Calculated properties

At the DFT (PBEsol) level, Cr substituting for Co (site 2 of 2) in Co2B2O5 (P-1) (1 in 8) shows a total spin magnetic moment of the cell of 23 μB. At the r2SCAN meta-GGA level, a neutral Rh vacancy (site 1 of 3) in Ti4Rh5Cu (P4/mmm) (40-atom cell) shows a DOS within ~0.4 eV of EF of 0.706 states/eV per atom. At the r2SCAN+SOC level, a neutral Mg antisite on the La site in magnesium lanthanum oxide MgLa3O (No. 221) (40-atom cell) shows a DOS within ~0.4 eV of EF of 0.811 states/eV per atom. At the optB88-vdW level, Ir2ZnAl (Fm-3m) shows a DOS within ~0.2 eV of EF of 0.253 states/eV per atom and an average Fermi velocity of 9.586 10⁵ m/s. At the DFT (PBEsol) level, a (0 0 1)-oriented surface of Fe-Pt-Pd compound Fe4Pt3Pd2 (No. 12) (15.3 Å film) shows a theoretical electronic band gap of 0.00 eV. According to mBEEF, Br1 C19 Si20 (No. 156) (remark: doubtful) has a largest single-site spin moment (m_max) of 0.023 μB. At the vdW-DF2 level, a S dopant on an O site in C3 Hf2 O1 Zr2 (No. 166) (1 in 4) (remark: doubtful: it includes the strain energy of another functional's geometry) shows an energy of substitution of 3.25 eV. At the OFR2 level, a neutral Se vacancy defect in F1 Se1 Y1 (No. 62) (24-atom cell, from the pure elements) (remark: doubtful: it includes the strain energy of another functional's geometry) shows an E_form of 4.64 eV. At the r2SCAN meta-GGA level, the neutral B interstitial in La-Al compound LaAl4 (No. 139) (25-atom cell) shows a DOS within ~0.4 eV of EF of 0.407 states/eV per atom. At the DFT (PBEsol) level, double perovskite NaBa2O6I shows a cell length a of 8.372 Å, a density of 5.893 g/cm3 and an avg. distance from Ba to its 12 NNs of 2.965 Å. In the lab, NaBa2O6I (Fm-3m) shows a = 8.338 Å (293 K, powder X-ray diffraction). According to r2SCAN meta-GGA, a sheet of W2ReMoS6Se2 (remark: doubtful) has an electron work function of 4.50 eV. According to HSE06 hybrid DFT, the (001) surface of ScSe2 (C2/m) (10.4 Å film) has an ionisation energy of 5.73 eV. According to HSE06 hybrid DFT, a neutral Ir antisite on the In site in Mg-Ir-In compound MgIr2In (No. 123) (32-atom cell, from the pure elements) (remark: doubtful: it includes the strain energy of another functional's geometry) has an E_form of 1.81 eV. At the DFT (PBEsol) level, La8Bi2Sb3AsTe2 (P-1) shows a theoretical electronic band gap of 0.00 eV. According to DFT (PBEsol), the Cd4 Hg1 Se1 Te4 (0 1 0) surface (No. 44) (11.4 Å film) has an ionisation energy of 5.21 eV. At the DFT (PBEsol) level, the Ge2 Se1 Sn1 Te2 (0 1 0) surface (No. 8) (6.3 Å film) shows a mean nearest-neighbour (NN) spacing of 2.675 Å, a film thickness (nucleus to nucleus) of 4.087 Å and a minimum nearest-neighbour distance of 2.380 Å. According to r2SCAN+rVV10, S5 Ta1 Te3 W3 (No. 6) has a cell length a of 5.750 Å, a length of lattice vector b of 3.317 Å and a unit cell dimension c of 13.36 Å. According to DFT (PBEsol), the hafnium indium selenide HfInSe2 (No. 160) has a cell volume per atom of 24.0 A^3/atom. According to r2SCAN+SOC, a (1 1 0)-oriented surface of Sr-Mg compound SrMg4 (No. 87) (15.2 Å film) has a DOS within ~0.2 eV of EF of 0.559 states/eV per atom. According to r2SCAN meta-GGA, a neutral Au vacancy defect in Y-Au-Bi compound YAuBi2 (No. 12) (32-atom cell) has a mean outward relaxation of the nearest neighbours around the defect of -0.045 Å and a largest host-atom relaxation distance of 0.166 Å. At the DFT (PBEsol) level, LaSc3Co4Ge2Si2 (I4mm) shows a bulk modulus B0 of 91 GPa. According to HSE06 hybrid DFT, a (1 1 0)-oriented surface of Rb-Ba-Hg-Bi compound RbBaHgBi (No. 216) (5.9 Å film) has a surface energy γ of 0.21 J/m2. At the r2SCAN meta-GGA level, a (1 0 0)-oriented surface of Fe-Co-Pt compound Fe4CoPt3 (No. 139) (3.8 Å film) shows a mean nearest-neighbour (NN) spacing of 2.563 Å, a film thickness (nucleus to nucleus) of 2.232 Å and a minimum nearest-neighbour distance of 2.508 Å. According to r2SCAN meta-GGA, a neutral Ge vacancy defect (next to 3 C) in ordered Ge1.5Si2.5C3 (No. 8) (42-atom cell) (remark: doubtful: the result may have an error that comes from the set-up or the analysis) has a mean outward relaxation of the nearest neighbours around the defect of 0.244 Å.